- Z phase (NbCrN), +2% axial strain along [001] at fixed cross-section: PBEsol (remark: without LO-TO splitting) highest optical phonon frequency at Γ 571 1/cm
- Cu2Tl2STe3 (space group C2): MACE-MPA-0 (machine-learned potential) (remark: without LO-TO splitting) highest optical phonon frequency at Γ 243 1/cm
- Li2TlP (space group Fm-3m): PBEsol (remark: without LO-TO splitting) highest optical phonon frequency at Γ 284 1/cm
- rhombohedral Al4C3 (space group R-3m), applied [1-100]–[0001] shear of +1.12%: PBEsol (remark: without LO-TO splitting) highest optical phonon frequency at Γ 858 1/cm; vs lab value: Al4C3 (R-3m): highest zone-centre phonon 864 cm⁻¹ (the highest of six Raman-active modes, at room temperature, by Raman spectroscopy, on a powder)
- MgYIr2Ga2 (space group P-3m1), +2% biaxial strain in the (0001) plane: HSE06 (remark: without LO-TO splitting) highest optical phonon frequency at Γ 287 1/cm
- HfZrO4 (space group P-4m2), at 5 GPa: r2SCAN (remark: without LO-TO splitting) highest optical phonon frequency at Γ 683 1/cm
- In2SnBr2I2 (space group C2/m): r2SCAN (remark: without LO-TO splitting) highest optical phonon frequency at Γ 115 1/cm
- In4GaP4Sb (space group Imm2), at 4.5 GPa: GFN1-xTB (tight binding) (remark: without LO-TO splitting) highest optical phonon frequency at Γ 389 1/cm
- MoCu3 (space group Pmmn): SevenNet-0 (machine-learned potential) (remark: without LO-TO splitting) highest optical phonon frequency at Γ 244 1/cm
- BaMg2Cu2 (space group I4/mmm), uniaxial strain ∥ [001]: -0.75%: PBEsol (remark: without LO-TO splitting) highest optical phonon frequency at Γ 247 1/cm
- Ca2BiSbO6 (space group C2/m): SevenNet-0+D3(BJ) (machine-learned potential) (remark: without LO-TO splitting) highest optical phonon frequency at Γ 662 1/cm
- CsLi2SeCl (space group I4mm): PBEsol (remark: without LO-TO splitting) highest optical phonon frequency at Γ 408 1/cm
- LaScAsTe (space group R3m): PET-OMat-S (machine-learned potential) (remark: without LO-TO splitting) highest optical phonon frequency at Γ 225 1/cm
- Pt2AuMg3 (space group P4/mmm), at 3 GPa: r2SCAN (remark: without LO-TO splitting) highest optical phonon frequency at Γ 329 1/cm
- Mg2ScPd3 (space group P4/mmm): SG4 (remark: without LO-TO splitting) highest optical phonon frequency at Γ 307 1/cm
- MgAl2GeN4 (space group Pm): SevenNet-0 (machine-learned potential) (remark: without LO-TO splitting) highest optical phonon frequency at Γ 817 1/cm
- AlSb (space group P42/mnm): PBEsol (remark: without LO-TO splitting) highest optical phonon frequency at Γ 328 1/cm; vs lab value: AlSb (F-43m): highest zone-centre phonon 319 cm⁻¹ (infrared reststrahlen reflectivity)
- LuScNb2O8 (space group I-4m2): HSE06 (remark: without LO-TO splitting) highest optical phonon frequency at Γ 954 1/cm
- RbKZn2Bi2 (space group P-3m1): LDA (remark: without LO-TO splitting) highest optical phonon frequency at Γ 184 1/cm
- Mn4Al3Si (space group P4/mmm), biaxially strained by +2.25% in the (001) plane, cell otherwise fixed: PBEsol (remark: without LO-TO splitting) highest optical phonon frequency at Γ 341 1/cm
- ceria (CeO2) (space group Fm-3m), +1% biaxial strain in the (001) plane: r2SCAN (remark: without LO-TO splitting) highest optical phonon frequency at Γ 441 1/cm; vs lab value: unstrained CeO2 (cubic fluorite, Fm-3m): highest zone-centre phonon 464 cm⁻¹ (ceramic, 300 K, Raman scattering)
- LaSc2AlN4 (space group R3m): PET-OMAD-S (machine-learned potential) (remark: without LO-TO splitting) highest optical phonon frequency at Γ 633 1/cm
- Mg4SnSe2Te3 (space group R3m), (0001) in-plane biaxial strain of -1%: PBEsol (remark: without LO-TO splitting) highest optical phonon frequency at Γ 293 1/cm
- In3BN2P2 (space group P-4m2): rev-vdW-DF2 (remark: without LO-TO splitting) highest optical phonon frequency at Γ 625 1/cm